Simulation summary

We ran DFT (PBEsol) on Sn4Zr4CN (C2/m) and found that its density is 7.589 g/cm³, its mean distance to the nearest neighbour is 2.652 Å, its lattice constant a is 21.39 Å, its lattice constant b is 3.265 Å, its lattice constant c is 5.618 Å and its β of the conventional cell is 105.0 °.
We ran DFT (PBEsol) on BaMnAl6 (P4/mmm) and found that its density is 3.637 g/cm³, its mean distance to the nearest neighbour is 2.681 Å, its lattice constant a is 4.323 Å, its lattice constant c is 8.653 Å and its mean distance from the Ba site to its 16 nearest neighbours is 3.486 Å.
When Ru2Co3Ga (Cmmm) is calculated with DFT (PBEsol), the density is 10.48 g/cm³, the mean distance to the nearest neighbour is 2.421 Å, the lattice constant a is 4.134 Å, the lattice constant b is 12.64 Å, the lattice constant c is 2.722 Å and the mean distance from the Ru site to its 8 nearest neighbours is 2.548 Å.
When KScSe2 (P3m1) is calculated with DFT (PBEsol), the density is 3.631 g/cm³, the mean distance to the nearest neighbour is 2.801 Å, the lattice constant a is 3.968 Å, the lattice constant c is 8.118 Å and the mean distance from the K site to its 4 nearest neighbours is 3.107 Å.
When Mo3Al2C (P4132) (+3% biaxial strain in the (110) plane) is calculated with DFT (r2SCAN), the density is 7.040 g/cm³, the mean distance to the nearest neighbour is 2.301 Å, the shortest distance from Mo to its first shell of neighbours is 2.152 Å, the longest distance from Mo to its first shell of neighbours is 2.212 Å and the strain normal to the (110) plane is -2.400 %.
We ran hybrid DFT (HSE06) on Bi2Ge2O7 (Fd-3m) (-1.2% uniaxial strain along [001]) and found that its density is 8.650 g/cm³, its mean distance to the nearest neighbour is 1.999 Å, its shortest distance from O to its first shell of neighbours is 1.924 Å, its longest distance from O to its first shell of neighbours is 2.192 Å and its mean transverse strain is 0.366 %.
When BiTaS4 (Pnna) is calculated with DFT (PBEsol), the density is 6.295 g/cm³, the mean distance to the nearest neighbour is 2.440 Å, the lattice constant a is 7.072 Å, the lattice constant b is 14.23 Å, the lattice constant c is 5.433 Å and the mean distance from the S site to its first shell of neighbours is 2.539 Å.
We ran hybrid DFT (HSE06) on CoPS (P21/c) and found that its density is 5.085 g/cm³, its mean distance to the nearest neighbour is 2.168 Å, its lattice constant a is 5.543 Å, its lattice constant b is 5.377 Å, its lattice constant c is 5.513 Å and its β of the conventional cell is 104.2 °. In experiments on CoPS (pyrite-type derivative, tetragonal), the density is 5.08 g/cm³ (298 K, X-ray density).
We ran DFT (PBEsol) on UNi2Si2 (I4/mmm) and found that its density is 9.550 g/cm³, its mean distance to the nearest neighbour is 2.425 Å, its lattice constant a is 3.898 Å, its lattice constant c is 9.422 Å and its mean distance from the Ni site to its 4 nearest neighbours is 2.283 Å. In experiments on it, a = 3.97 Å.
We ran DFT (PBEsol) on Rb2UBr6 (Fm-3m) (+4.5% biaxial strain in the (001) plane) and found that its density is 4.455 g/cm³, its mean distance to the nearest neighbour is 2.987 Å, its shortest distance from Rb to its first shell of neighbours is 3.831 Å, its longest distance from Rb to its first shell of neighbours is 4.011 Å and its strain normal to the (001) plane is -5.005 %.
We ran DFT (r2SCAN) on CsKSn2As2 (P3m1) and found that its density is 4.563 g/cm³, its mean distance to the nearest neighbour is 2.974 Å, its lattice constant a is 4.190 Å, its lattice constant c is 13.38 Å and its mean distance from the Sn site to its 3 nearest neighbours is 2.745 Å.
When CoCuBi (F-43m) is calculated with DFT (r2SCAN), the density is 9.259 g/cm³, the mean distance to the nearest neighbour is 2.683 Å, the lattice constant a is 6.195 Å and the mean distance from the Bi site to its 8 nearest neighbours is 2.683 Å.
When MnRu4Pb3 (I4/mmm) is calculated with DFT (PBEsol), the density is 13.53 g/cm³, the mean distance to the nearest neighbour is 2.752 Å, the lattice constant a is 4.551 Å, the lattice constant c is 12.81 Å and the mean distance from the Pb site to its first shell of neighbours is 2.936 Å.
When CaTlO6I (P312) is calculated with hybrid DFT (HSE06), the density is 6.106 g/cm³, the mean distance to the nearest neighbour is 1.975 Å, the lattice constant a is 5.455 Å, the lattice constant c is 4.932 Å and the mean distance from the Ca site to its 6 nearest neighbours is 2.429 Å.
We ran r2SCAN+D3(BJ) on HfW2S8 (P-3m1) and found that its density is 4.791 g/cm³, its mean distance to the nearest neighbour is 2.202 Å, its lattice constant a is 7.179 Å, its lattice constant c is 6.232 Å and its mean distance from the S site to its first shell of neighbours is 2.186 Å.
When LiC2S2 (C2/m) is calculated with DFT (PBEsol), the density is 1.761 g/cm³, the mean distance to the nearest neighbour is 1.744 Å, the lattice constant a is 7.106 Å, the lattice constant b is 10.71 Å, the lattice constant c is 4.773 Å and the mean distance from the S site to its first shell of neighbours is 1.655 Å.
When InAl3As3Bi (Amm2) is calculated with hybrid DFT (HSE06), the density is 4.974 g/cm³, the mean distance to the nearest neighbour is 2.509 Å, the lattice constant a is 4.197 Å, the lattice constant b is 8.410 Å, the lattice constant c is 11.91 Å and the mean distance from the Bi site to its 4 nearest neighbours is 2.687 Å.
We ran DFT (r2SCAN) on VW5Sn2 (P-4m2) and found that its density is 15.24 g/cm³, its mean distance to the nearest neighbour is 2.607 Å, its lattice constant a is 5.111 Å, its lattice constant c is 5.037 Å and its mean distance from the W site to its first shell of neighbours is 2.939 Å.
When LaLi3Al2 (P6/mmm) is calculated with DFT (r2SCAN), the density is 2.776 g/cm³, the mean distance to the nearest neighbour is 2.884 Å, the lattice constant a is 5.559 Å, the lattice constant c is 4.776 Å and the mean distance from the Li site to its 8 nearest neighbours is 2.828 Å.
When Pb3ZrSn2O9 (Cm) is calculated with DFT (r2SCAN), the density is 8.564 g/cm³, the mean distance to the nearest neighbour is 2.116 Å, the lattice constant a is 10.19 Å, the lattice constant b is 5.825 Å, the lattice constant c is 7.146 Å and the β of the conventional cell is 90.45 °.
We ran DFT (PBEsol) on CdSnF6 (R-3) (remark: doubtful) and found that its density is 4.714 g/cm³, its mean distance to the nearest neighbour is 2.009 Å, its lattice constant a is 5.349 Å, its lattice constant c is 14.72 Å and its mean distance from the Sn site to its 6 nearest neighbours is 1.979 Å. In the lab, it shows a = 5.37, c = 14.47 Å (diffraction).
We ran DFT (PBEsol) on In6Al2O (Fm-3m) and found that its density is 6.306 g/cm³, its mean distance to the nearest neighbour is 2.552 Å, its lattice constant a is 9.281 Å and its mean distance from the In site to its first shell of neighbours is 2.343 Å.
We ran DFT (PBEsol) on platinum monogermanide (PtGe) (P-6m2) and found that its density is 12.20 g/cm³, its mean distance to the nearest neighbour is 2.409 Å, its lattice constant a is 3.209 Å, its lattice constant c is 8.176 Å and its mean distance from the Pt site to its 4 nearest neighbours is 2.460 Å.
We ran DFT (r2SCAN) on VPt7 (Fm-3m) and found that its density is 19.39 g/cm³, its mean distance to the nearest neighbour is 2.778 Å, its lattice constant a is 7.857 Å and its mean distance from the V site to its 12 nearest neighbours is 2.778 Å.